DFT results

formula & symmetry & system & theory & remark & result & experiment \\
\hline
Cd4Sn4S2Te5Se & P2/m & - & r²SCAN & - & formation energy per atom -0.4 eV/atom & - \\
Zr2NbRh2 & Immm & - & r²SCAN & - & lowest zone-center optical phonon frequency (negative if imaginary) 82.61 cm^-1 & - \\
InRbI4O12 & C2 & -0.5% (001) biaxial strain & r²SCAN & - & d_max from O to its first coordination shell 2.142 Å; ε⊥ (normal to the (001) plane) 0.341 % & - \\
Zn2AgNaF6 & P4/mmm & - & GGA-PBEsol & doubtful & hole effective mass mh* harmonically averaged over directions 1.180 m₀ & - \\
CoAuS2 & P63/mmc & - & LDA & - & volume 16 Å³/atom & - \\
ordered Si0.5Ge0.5 & R3m & - & r2SCAN0 & - & calculated energy gap 1.8 eV & Si0.5Ge0.5 (alloy, amorphous): optical gap = 1.43 eV (film, hydrogenated a-Si,Ge:H, about 50 at.% Ge, magnetron sputtered, Tauc plot) \\
In3BP4 & Amm2 & - & HSE06 & - & calculated energy gap 0.7 eV & - \\
ordered Hf0.6Zr0.4Se1.4Te0.6 & P3m1 & - & SCAN+rVV10 & - & volume 27 Å³/atom & - \\
AgCuSc2O4 & P-6m2 & - & GGA-PBEsol & - & Voigt–Reuss–Hill shear modulus 42.85 GPa; Young's modulus (Voigt–Reuss–Hill average) 116.8 GPa; elastic constant C11 213.2 GPa; elastic constant C12 69.80 GPa; elastic constant C13 98.85 GPa & - \\
Au4Ti & I4/m & +1% axial strain in the [100] direction & MS-B86bl & - & density of states within about 0.2 eV of the Fermi energy 0.586 states/eV per atom & - \\
SrPtCl6 & R-3m & - & rVV10 & doubtful & hole effective mass mh* harmonically averaged over directions 1.618 m₀ & - \\
Lu2Ba2O5 & P4/mmm & - & r²SCAN & - & hole effective mass mh* harmonically averaged over directions 1.604 m₀; Voigt–Reuss–Hill shear modulus 31.68 GPa; Young's modulus (Voigt–Reuss–Hill average) 86.38 GPa; elastic constant C11 155.3 GPa; elastic constant C12 145.0 GPa & - \\
NbOBr2 & C2/m & - & SCAN+rVV10 & - & formation energy per atom -1.9 eV/atom & - \\
wurtzite CdO & P63mc & - & HSE06 & - & calculated min. direct gap 0.879 eV & CdO (Fm-3m): smallest direct gap = 2.2 eV \\
Hf4Si2CN & P-3m1 & - & HSE06 & - & calculated energy gap 0.0 eV & - \\
InNb3 & P4/mmm & - & r²SCAN & - & a-axis length 3.436 Å; c 6.390 Å; calculated density 8.665 g/cm^3; mean nearest-neighbour (NN) spacing 2.873 Å & - \\
NaYBaTe3 & Cmcm & - & GGA-PBEsol & - & calculated density 5.360 g/cm^3; mean nearest-neighbour (NN) spacing 3.001 Å; a-axis length 4.620 Å; b 14.90 Å; c 11.38 Å; ⟨dNN⟩ (Na site, 4-fold coordination) 2.869 Å & - \\
Sn7In2 & P-31m & - & vdW-DF2 & - & formation energy per atom 0.1 eV/atom & - \\
SnCdO3 & R-3c & -1% (0001) biaxial strain & DD-r2SCANH & - & calculated energy gap 3.2 eV & unstrained SnCdO3 (perovskite): band gap = 3.0 eV \\
TaVSi & P4/nmm & - & PBEsol+DMFT & - & largest lasting magnetic moment of any d shell in the paramagnetic regime 0.119 μB; maximum instantaneous local moment of a d shell 1.795 μB; m*/m_band 1.124 & - \\
HfS3 & P21/m & +3% uniaxial strain along [100], other dimensions held & TASK & - & hole effective mass mh* harmonically averaged over directions 0.850 m₀ & - \\
TaMo2WO8 & P2/m & shear strain of +1.12% between the [100] and [001] directions & r²SCAN & - & density of states within about 0.4 eV of the Fermi energy 0.423 states/eV per atom; strain energy Es 1.370 meV per atom; shearing stress (τ) 3.508 GPa & - \\
C14 TaCo2 & P63/mmc & +4.5% uniaxial strain along [11-20] & LDA & - & density of states within about 0.4 eV of the Fermi energy 1.472 states/eV per atom & - \\
CuNCO & P21/m & - & mTASK & - & calculated energy gap 3.8 eV & - \\
Cd3BaO4 & Cmmm & - & MACE-MPA-0 (machine-learned potential) & - & lowest zone-center optical phonon frequency (negative if imaginary) -124.9 cm^-1 & - \\
PNO2H6 & C2/m & - & rev-vdW-DF2 & doubtful & volume 9 Å³/atom & PNO2H6 (Cmme): volume = 8.55 Å³/atom (173 K, diffraction) \\
Co7Hf & P-6m2 & - & HSE06 & doubtful: it relaxed to a cell whose proportions differ from the given one's by over 8% & lowest zone-center optical phonon frequency (negative if imaginary) -822.6 cm^-1 & - \\
BaCr2O4 & I41/amd & on the lattice of BaMo2O4 & GGA-PBEsol & - & net magnetic moment μ 0.0 μ_B/atom & - \\
C6H16ClN & P31c & under 1 GPa pressure & rVV10 & - & lowest zone-center optical phonon frequency (negative if imaginary) 55.12 cm^-1 & - \\
ordered GaAs0.5P0.5 & Pmc21 & - & GAM & - & volume 23 Å³/atom & - \\
V2GaC & P63/mmc & +2% biaxial strain in the (0001) plane & PBEsol+DMFT & - & largest lasting magnetic moment of any d shell in the paramagnetic regime 0.138 μB; maximum instantaneous local moment of a d shell 1.800 μB; m*/m_band 1.212 & - \\
AuLiH2S2 & Pm & - & GW (G0W0@PBE) & - & calculated energy gap 1.7 eV & - \\